DFT results

PBE+D3(BJ) predicts that Mg2AsBr in R3m, #160 has a second-order elastic constant C$_{33}$ of 32.56 GPa, a second-order elastic constant C$_{44}$ of 8.49 GPa, a Hill-averaged Poisson ratio of 0.343, a polycrystalline longitudinal elastic wave velocity v$_{l}$ of 3.791 km/s, a v$_{t}$ (polycrystal) of 1.853 km/s and an elastic Debye temperature θ$_{D}$ of 204.3 K.

Experimentally, unstrained Ba2ZnTeO6 (12-layer polytype, R-3m) has a band gap of 3.52 eV (powder, UV-visible absorption). r2SCAN meta-GGA predicts that Ba$_{2}$ZnTeO$_{6}$ in Fm$\bar{3}$m, cubic (biaxial ε$_{∥}$ = +2%, (001) plane) has a theoretical energy band gap of 1.56 eV.

SevenNet-l3i5 (machine-learned potential) gives Sr$_{2}$LaTaO$_{6}$ in R$\bar{3}$, rhombohedral a volume of 15.6 Å³/atom.

GGA-PBEsol gives HfMoO$_{5}$ in C2/m, monoclinic (-1.6% strain applied along the [100] axis) a lowest optical phonon frequency at Γ (imaginary shown as negative) of 45.33 cm-1.

GGA-PBE gives HfNiSi2 in Pmma a unit-cell edge length a of 7.148 Å, a unit-cell parameter b of 3.563 Å, a unit-cell parameter c of 4.765 Å, a density ρ of 8.028 g cm⁻³ and a nearest-neighbor distance averaged over all atoms of 2.447 Å.

SCAN predicts that Ba$_{3}$Al$_{3}$SiGe$_{2}$ in R32, rhombohedral has a mean density of states in a window of roughly ±0.2 eV centred on E$_{F}$ of 0.499 states/eV per atom.

rSCAN predicts that BaCaMg$_{4}$P$_{4}$ in P2/m, monoclinic has a volume of 23.3 Å³/atom.

revPBE+D3 predicts that a two-dimensional (2D) nanosheet of aluminum nitride has an orientationally averaged effective hole mass (harmonic average) of 1.485 m0.

GGA-PBEsol predicts that MgLaTl in P$\bar{6}$2m, hexagonal (+0.8% strain applied along the [11$\bar{2}$0] axis) (remark: doubtful) has a mean density of states in a window of roughly ±0.2 eV centred on E$_{F}$ of 0.268 states/eV per atom.

SevenNet-l3i5 (machine-learned potential) gives NaCrN$_{2}$ in I$\bar{4}$2d, tetragonal (biaxial ε$_{∥}$ = +0.8%, (001) plane) a volume of 13.6 Å³/atom.

GGA-PBE predicts that aluminum tantalate in Cmc2$_{1}$, orthorhombic (-1.5% strain applied along the [001] axis) has a theoretical energy band gap of 3.30 eV.

r2SCAN meta-GGA predicts that B2 lithium auride (+3.6% shear deformation between [001] and [110]) has a mean density of states in a window of roughly ±0.2 eV centred on E$_{F}$ of 0.218 states/eV per atom, a mean magnitude of the group velocity on the Fermi surface of 11.87 10⁵ m/s, a strain energy per atom of 2.598 meV per atom and a shear stress of 1.542 GPa.